AM05 gives PbCd5Se6 in R3, rhombohedral an average volume per atom of 30.1 A^3/atom. hybrid DFT (HSE06) predicts that ordered Na1.25Li0.75S in Pm, monoclinic has an average volume per atom of 18.9 A^3/atom. r2SCAN+D3(BJ) predicts that SbP3 in P1, triclinic has an average volume per atom of 22.6 A^3/atom. DFT (PBEsol) gives Ga2B2AsBi3 in C2 an average volume per atom of 23.2 A^3/atom. r2SCAN+D3(BJ) gives O3-cobalt dioxide an average volume per atom of 9.8 A^3/atom. Experimentally, CoO2 (Cm) has a volume of 10.12 Å³/atom (diffraction). DFT (PBEsol) predicts that Ca4TaNbN6 in C2, monoclinic has an average volume per atom of 12.6 A^3/atom. DFT (PBEsol) predicts that LaOBr (lanthanum oxybromide) in P4/nmm, tetragonal (under 0.5 GPa) has an average volume per atom of 20.5 A^3/atom. In the lab, LaOBr (P4/nmm) at ambient pressure shows a volume of 21.31 Å³/atom (diffraction). DFT (PBEsol) predicts that KSrRhF6 in P312 (+1% biaxial strain in the (11-20) plane) has an average volume per atom of 16.5 A^3/atom. r2SCAN+rVV10 gives ZnTaF6 in P312, trigonal an average volume per atom of 12.5 A^3/atom. DFT (PBEsol) gives LaAgSeS in P3m1 an average volume per atom of 25.9 A^3/atom. DFT (PBEsol) gives CsRbKSb in F-43m, cubic an average volume per atom of 40.4 A^3/atom. hybrid DFT (HSE06) gives Cu3Au-type Ni3In (under uniaxial strain of +1.2% in the [001] direction) an average volume per atom of 13.0 A^3/atom.